DFT results

Within optB86b-vdW, Sc2AlN3 (P-3m1) is found to have a calculated direct band gap of 1.833 eV.
Within GW (G0W0 from PBEsol), ordered W0.5Mo0.5Se2 (Pmma) is found to have a calculated direct band gap of 1.309 eV. In experiments on W0.5Mo0.5Se2 (alloy, P63/mmc), the smallest direct gap is 1.56 eV (optical absorption at room temperature).
Within PBE+D4, a sheet of Bi2InSbTe6 is found to have a calculated direct band gap of 0.874 eV.
Al3P2As (P3m1) (-1.2% biaxial strain in the (0001) plane) was studied in revPBE, where its calculated direct band gap equals 2.523 eV.
CuBiO2 (P3m1) (at 8 GPa) was studied in PBE0, where its calculated direct band gap equals 2.761 eV.
Within GGA-PBEsol, rhombohedral BaTiO3 (R3m) (+2% biaxial strain in the (0001) plane) is found to have a calculated direct band gap of 2.893 eV. As measured, unstrained BaTiO3 (P4mm) has a smallest direct gap of 3.05 eV (298 K, optical absorption).
Sc2ZnSiO6 (P2_1/c) was studied in HSEsol, where its calculated direct band gap equals 6.280 eV.
HfSnO4 (R-3m) (at 15 GPa) was studied in GLLB-SC, where its calculated direct band gap equals 5.611 eV.